Zn3Ta2O8 [C2/c]
functional: v2-sregTM
calculated largest eigenvalue gap in the neighborhood of the Fermi level: 3.779 eV
calculated gap between the highest occupied and lowest unoccupied levels: 3.779 eV
expt.: band gap = 4.5 eV (powder, UV-Vis diffuse reflectance)

monoclinic Cd1 O3 Zn2 [#4], neutral O self-interstitial (O_i), 24-atom host supercell
functional: hybrid DFT (HSE06)
calculated largest eigenvalue gap in the neighborhood of the Fermi level: 2.000 eV
calculated gap between the highest occupied and lowest unoccupied levels: 2.000 eV